DFT-PBE gives MnTe in Cmcm (-1.2% uniaxial strain along [010]) a magnetization M of 0.00 μB/atom.

DFT-PBE predicts that AlLaFe2O6 in R3 has a magnetization M of 0.00 μB/atom.

DFT-PBEsol gives MnMoB₂ in I-4m2 a magnetization M of 0.42 μB/atom.

DFT-r2SCAN predicts that monoclinic AgPd<sub>2</sub>CrO<sub>4</sub> in #15 has a magnetization M of 0.12 μB/atom.

PW91 predicts that LiMnPO4 in R-3 (remark: not the ground state) has a magnetization M of 0.71 μB/atom.

DFT-PBE gives SnCoO2 in Pmmm a magnetization M of 0.00 μB/atom.

DFT-r2SCAN gives tetragonal Li<sub>2</sub>Ni<sub>3</sub>O<sub>3</sub>F<sub>2</sub> in #139 a magnetization M of 0.00 μB/atom.

DFT-r2SCAN predicts that monoclinic NaCrSi<sub>3</sub>O<sub>8</sub> in #7 has a magnetization M of 0.23 μB/atom.

DFT-r2SCAN predicts that B2 CoFe in #221 has a magnetization M of 2.38 μB/atom. Experiment gives CoFe (Pm-3m) a saturation moment per atom of 2.35 μB (CuZn type, 0 K, ordered state).

DFT-PBE gives MnIrGa2 in P4/mmm a magnetization M of 0.57 μB/atom.

PBE+U predicts that cubic Tl<sub>3</sub>FeF<sub>6</sub> in #225 has a magnetization M of 0.00 μB/atom.

DFT-PBE predicts that RuFe3Sn4 in R3 has a magnetization M of 0.64 μB/atom.

SCAN gives tetragonal Sr<sub>2</sub>ZrRuO<sub>6</sub> in #87 (uniaxially strained by +3.6% along [100]) a magnetization M of 0.20 μB/atom.

r2SCAN+rVV10 predicts that trigonal VSnS<sub>2</sub>Se<sub>2</sub> in #156 (+1.6% (0001) biaxial strain) has a magnetization M of 0.17 μB/atom.

DFT (LDA) predicts that MoReTe4 in P-6m2 has a magnetization M of 0.01 μB/atom.

DFT-PBEsol gives orthorhombic MnNiSSe in #26 (uniaxially strained by -1% along [100]) a magnetization M of 0.75 μB/atom.

DFT-r2SCAN gives cubic MnPdAgIn in #216 a magnetization M of 1.11 μB/atom.

DFT-r2SCAN predicts that orthorhombic La<sub>3</sub>TiAl<sub>2</sub>O<sub>9</sub> in #65 (+1.6% (001) biaxial strain) has a magnetization M of 0.07 μB/atom.

DFT-PBEsol predicts that Mn6Zn2CSe in P4/mmm has a magnetization M of 1.20 μB/atom.

PBE+D3(BJ) gives ScVO2Se2 in P-6m2 (remark: doubtful) a magnetization M of 0.04 μB/atom.

DFT-PBE gives a sheet of InCr3O4Cl4 (+1.5% biaxial strain in its plane) a magnetization M of 0.75 μB/atom.

DFT-PBE predicts that HfFe6Ge6-type LuMn<sub>6</sub>Sn<sub>6</sub> (+2% (0001) biaxial strain, out-of-plane dimension fixed) has a magnetization M of 1.00 μB/atom.

LDA (VWN) predicts that CdI2-type iron dibromide has a magnetization M of 1.33 μB/atom. When it is measured, the saturation moment per atom is 1.416 μB (in a saturating field, 4.2 K, magnetization above the metamagnetic transition at 3.15 T).

DFT-PBE predicts that tetragonal HfVN<sub>2</sub> in #123 (uniaxially strained by -1.2% along [100]) (remark: not the ground state) has a magnetization M of 0.37 μB/atom.

TPSS gives half-Heusler IrMnSb a magnetization M of 1.02 μB/atom. As measured, IrMnSb (F-43m) has a saturation moment per atom of 1.27 μB (C1_b half-Heusler).

DFT-PBE predicts that MnPdNiGe in F-43m has a magnetization M of 1.01 μB/atom.

revPBE gives hexagonal MnTiN<sub>2</sub> in #194 (remark: not the ground state) a magnetization M of 0.60 μB/atom.

PW91 gives SrMnBi2 in I-4m2 a magnetization M of 0.00 μB/atom.

DFT-PBEsol predicts that orthorhombic Mn<sub>3</sub>Co<sub>2</sub>NiSi<sub>6</sub> in #65 has a magnetization M of 0.30 μB/atom.

DFT-PBEsol predicts that Mn6AgZnN2 in P4/mmm (+1.6% uniaxial strain along [100]) has a magnetization M of 1.07 μB/atom.

rSCAN predicts that triclinic SrFe<sub>2</sub>P<sub>4</sub>O<sub>14</sub> in #2 (remark: not the ground state) has a magnetization M of 0.48 μB/atom.

DFT-PBEsol predicts that monoclinic Li<sub>3</sub>V<sub>3</sub>NbO<sub>8</sub> in #12 (-3% (001) biaxial strain) has a magnetization M of 0.09 μB/atom.